Nb2V2GeSi (space group P4mm); r2SCAN; ΔHf: -0.6 eV per atom
Y3Rh8Bi (space group R3m); r2SCAN; N(EF): 0.49 per eV per atom
InNb(PO4)2(SO4) (space group Cc); r2SCAN shifted to the HSE06 gap; long-wavelength index of refraction: 1.71; optical dielectric constant: 2.93; refractive index at 589 nm: 1.75; zero-frequency electronic birefringence Δn(0): 0.039; refractive-index anisotropy at 589 nm: 0.047; V-number: 26
CuNi2IrO6 (space group P1); r2SCAN+U; ΔHf: -0.9 eV per atom
BiNiIn2O6 (space group R3); r2SCAN+U; Bi 6s partial density of states at the Fermi level per eV per Bi atom: 0.34; Bi 6p partial density of states at the Fermi level per eV per Bi atom: 0.007; Ni 3d partial density of states at the Fermi level per eV per Ni atom: 0.11; In 5s partial density of states at the Fermi level per eV per In atom: 0.004; In 5p partial density of states at the Fermi level per eV per In atom: 0.012; O 2p partial density of states at the Fermi level per eV per O atom: 0.18
ZrTi2Pd (space group P4/mmm); r2SCAN; imaginary part of the interband dielectric function at 3 eV: 14; imaginary part of the interband dielectric function at 5 eV: 10
SbF3 (space group P212121); HSE06; computed direct band gap: 6.06 eV; computed band gap with SOC: 6.00 eV; computed minimum vertical band gap in the presence of SOC: 6.00 eV [expt.: SbF3 (Ama2): optical gap 4.3 eV (UV-vis-NIR absorption edge)]
Ac3Ga6O14 (space group P321); r2SCAN; Ga 4s partial density of states at the Fermi level per eV per Ga atom: 0.001; Ga 4p partial density of states at the Fermi level per eV per Ga atom: 0.006; Ac 6d partial density of states at the Fermi level per eV per Ac atom: 0.043; Ac 5f partial density of states at the Fermi level per eV per Ac atom: 0.042; O 2p partial density of states at the Fermi level per eV per O atom: 0.69
Tl5AmS4 (space group C2/m); r2SCAN+rVV10; ΔHf: -0.8 eV per atom
Sr2TmSbO6 (space group P21/c); r2SCAN; O 2p PDOS per atom integrated over occupied states: 5.1; occupied O 2p band centre relative to the VBM: -1.55 eV
BaSr3Ni (space group I4mm); r2SCAN+rVV10 (remark: metallic, and in good metals electrons carry most of the heat); B/G ratio: 1.47; longitudinal wave velocity: 2.89 km/s; shear sound velocity: 1.73 km/s; average speed of sound: 1.91 km/s; Debye characteristic temperature: 160 K; lower limit of lattice thermal conductivity: 0.28 W/(m K)
CsNiH3 (space group P63/mmc); r2SCAN; density of states effective mass for electrons: 2.5 mₑ; NC (300 K): 9.7e+19 cm^-3; energy separation to the next conduction band of the same spin: 0.00 eV; hole effective mass: 1.6 mₑ; mdh*: 3.9 mₑ; NV (300 K): 2e+20 cm^-3
Y2MgCoC (space group P4/mmm); r2SCAN; plasma frequency: 2.67 eV; root-mean-square Fermi velocity: 3.13 ×10⁵ m/s; λ × ρ0: 23.3 ×10⁻¹⁶ Ω m²; ωp,min: 2.48 eV; ωp,max: 2.77 eV; ρ × λ (best axis): 21.7 ×10⁻¹⁶ Ω m²
CaAcMg2 (space group Fm-3m); r2SCAN; reflectance at a wavelength of 450 nm: 59 %; reflectance at a wavelength of 550 nm: 55 %; reflectance at a wavelength of 633 nm: 58 %; reflectance at a wavelength of 650 nm: 57 %
In3PaF8 (space group Pm-3m); r2SCAN; E above hull: 67 meV/atom; cohesive energy per atom: 4.63 eV per atom; D_calc: 5.35 g/cc; formation energy per atom including spin-orbit coupling: -2.922 eV per atom
Y2NiAl8 (space group P4/mmm); r2SCAN; Y 4d partial density of states at the Fermi level per eV per Y atom: 0.42; Ni 3d partial density of states at the Fermi level per eV per Ni atom: 0.23; Al 3p partial density of states at the Fermi level per eV per Al atom: 0.18
TiCu5Ga2 (space group P4/mmm); r2SCAN; mean atoms-in-molecules (AIM) basin volume for Ti: 10.0 Å3; mean atoms-in-molecules (AIM) basin volume for Cu: 12.9 Å3; mean atoms-in-molecules (AIM) basin volume for Ga: 14.0 Å3
CaWO4 (space group I41/a); r2SCAN shifted to the HSE06 gap; long-wavelength index of refraction: 1.98; optical dielectric constant: 3.91; refractive index at 589 nm: 2.01; zero-frequency electronic birefringence Δn(0): 0.043; refractive-index anisotropy at 589 nm: 0.046; V-number: 38 [expt.: refractive index 1.92 (tetragonal, anisotropic), electronic permittivity 3.4 (in the basal plane), size of the birefringence 0.016 (scheelite, at 589 nm, natural)]
Al4TiO8 (space group C2/m); r2SCAN; average volume per atom: 10 Å^3/atom
Na3WO4Cl (space group P4/nmm); r2SCAN shifted to the HSE06 gap; long-wavelength index of refraction: 1.69; optical dielectric constant: 2.84; refractive index at 589 nm: 1.71; zero-frequency electronic birefringence Δn(0): 0.024; refractive-index anisotropy at 589 nm: 0.025; V-number: 42
Ra2TaMoO6 (space group Fm-3m); r2SCAN+U; largest local spin moment inside an integration sphere: 1.74 μ_B
Ti3RhN (space group Pm-3m); r2SCAN; ΔHf: -1.1 eV per atom
Mg3Ag4In (space group R-3m); r2SCAN; maximum ρλ over the transport axes: 12.8 ×10⁻¹⁶ Ω m²
CrRuZn (space group I4mm); r2SCAN; Re εr at 633 nm wavelength: 14; absorptive part ε2 of the complex permittivity for 633 nm light: 34